Simulation summary

Within DFT (r2SCAN), SrCo2Si2O7 in Pmn21 is found to have a largest spin moment on one atom of 2.630 μB.

calcite-type vanadium borate ((0001) in-plane biaxial strain of +1%) was studied in SCAN, where its largest spin moment on one atom equals 1.903 μB.

Within PBE+U, BiMn2VO7 (bismuth manganese vanadium oxide) in #8 ((001)-plane biaxial strain: +2%, cell clamped out of plane) is found to have a largest spin moment on one atom of 3.902 μB.

Within DFT (PBE), ScBi2FeO6 (scandium bismuth iron oxide) in #146 ((0001) in-plane biaxial strain of -1%) is found to have a largest spin moment on one atom of 3.928 μB, an energy relative to the unstrained cell of 2.338 meV/atom and a mean in-plane stress, positive in tension of -2.605 GPa.

Within r²SCAN+D4, rock-salt gadolinium bismuthide ((111) in-plane biaxial strain of +0.8%) is found to have a largest spin moment on one atom of 6.795 μB, an energy relative to the unstrained cell of 0.974 meV/atom and a mean in-plane stress, positive in tension of 0.698 GPa.

Rb4VSbO5 in #8 was studied in PBE+U, where its largest spin moment on one atom equals 0.000 μB.

Within DFT (PBE), La2ScTiO6 (lanthanum scandium titanium oxide) in #123 (at a pressure of 2 GPa) (remark: doubtful) is found to have a largest spin moment on one atom of 0.243 μB.

K2LiOs2O6 (potassium lithium osmium oxide) in #148 (uniaxial [0001] strain of -2.4%, laterally clamped) was studied in DFT (PBE), where its largest spin moment on one atom equals 0.371 μB, its energy relative to the unstrained cell equals 3.593 meV/atom and its uniaxial stress, positive in tension equals -3.019 GPa.

Sr2CaCr6O12 (strontium calcium chromium oxide) in #174 was studied in DFT (r2SCAN), where its largest spin moment on one atom equals 2.940 μB.

KSrVO3 (potassium strontium vanadium oxide) in #64 was studied in DFT (r2SCAN), where its largest spin moment on one atom equals 1.710 μB.

Experiment gives CoPS3 (monoclinic layered, C2/m) an ordered moment of 3.36 μB (single crystal, for Co, 4 K, single-crystal neutron diffraction). cobalt phosphorus trisulfide in #5 was studied in DFT-LDA (remark: not the ground state; doubtful), where its largest spin moment on one atom equals 0.000 μB.

Mn3NiAs8 (manganese nickel arsenide) in #10 was studied in DFT (PBE), where its largest spin moment on one atom equals 1.080 μB.

SrScFe2O5 (strontium scandium iron oxide) in #51 was studied in DFT (r2SCAN), where its largest spin moment on one atom equals 3.900 μB.

CaMn2Si2O8 in P1 was studied in PBE+U, where its largest spin moment on one atom equals 3.870 μB.

Within DFT (PBE), Ca3Mn4Ge4 (calcium manganese germanide) in #217 is found to have a largest spin moment on one atom of 1.580 μB.

the Sr-Fe-Al compound SrFe2Al9 in #191 was studied in DFT (PBE), where its largest spin moment on one atom equals 0.000 μB.

When BiFeO3 (rhombohedrally distorted perovskite, R3c) is measured, the ordered moment is 4.11 μB (single crystal, for Fe). BiFeO3 in R3m was studied in DFT (r2SCAN), where its largest spin moment on one atom equals 3.857 μB.

Sr2RuSnO6 (strontium ruthenium tin oxide) in #87 (at a pressure of 10 GPa) was studied in HSEsol, where its largest spin moment on one atom equals 1.162 μB.

Ba2Mn3Ge (barium manganese germanide) in #26 was studied in DFT (PBE), where its largest spin moment on one atom equals 3.450 μB.

In experiments on FePd (P4/mmm), the ordered moment is 3.01 μB (for Fe, extrapolated from room temperature to 0 K, by neutron diffraction). Within DFT (PBEsol), L10 iron palladium (alternating spin-up and spin-down (110) planes) is found to have a largest spin moment on one atom of 2.667 μB and an energy relative to the ferromagnetic start of 310.2 meV per Fe atom.

VNbO4 (vanadium niobium oxide) in #109 (alternating spin-up and spin-down (001) planes) was studied in DFT (r2SCAN), where its largest spin moment on one atom equals 1.643 μB.

Within SCAN, Fe2OF3 in #63 ((001) in-plane biaxial strain of +1%) (remark: not the ground state) is found to have a largest spin moment on one atom of 4.031 μB.

Sr2CaMn2O7 (strontium calcium manganese oxide) in #63 was studied in PBE+U, where its largest spin moment on one atom equals 3.000 μB.

Experiment gives unstrained CeB6 (CaB6 type, Pm-3m) an ordered moment of 0.7 μB (for Ce, 1.3 K). Within DFT-LDA, cerium hexaboride in #221 (+1% [111] uniaxial strain) is found to have a largest spin moment on one atom of 0.585 μB.

KNaCoF4 (potassium sodium cobalt fluoride) in #42 was studied in DFT (r2SCAN) (remark: doubtful: the cell isn't fully relaxed), where its largest spin moment on one atom equals 2.689 μB.

Within DFT (PBE), Ti3VO8 in Cm (+0.5% biaxial strain in the (001) plane) is found to have a largest spin moment on one atom of 0.701 μB, an energy relative to the unstrained cell of 0.444 meV/atom and a mean in-plane stress, positive in tension of 1.261 GPa.

Within PBE+U, Li2AgCrF6 (lithium silver chromium fluoride) in #14 is found to have a largest spin moment on one atom of 2.920 μB.

Within MS2, MnZrO3 (manganese zirconium oxide) in #148 is found to have a largest spin moment on one atom of 4.503 μB.

Cs2CuMnF6 (cesium copper manganese fluoride) in #160 was studied in PBE+U, where its largest spin moment on one atom equals 4.660 μB.

Tl5VF8 (thallium vanadium fluoride) in #166 was studied in DFT (r2SCAN), where its largest spin moment on one atom equals 1.850 μB.

Measurements on unstrained MnO2 (P42/mnm) find an ordered moment of 2.34 μB (for Mn). MnO2 in P42nm (+1% uniaxial strain along [110]) was studied in mBJ, where its largest spin moment on one atom equals 2.519 μB.

Experimentally, Ni3TeO6 (R3) has an ordered moment of 2.03 μB (for Ni, neutron powder diffraction). nickel orthotellurate in #146 was studied in DFT (r2SCAN) (remark: not the ground state), where its largest spin moment on one atom equals 1.647 μB.